With rSCAN, we obtain for LiO [P42/mnm] (-1.6% uniaxial strain along [100]) a calculated direct band gap of 4.385 eV. Measurements on unstrained LiO (P63/mmc) find an optical gap of 3.0 eV (powder, 295 K, UV/Vis diffuse reflectance).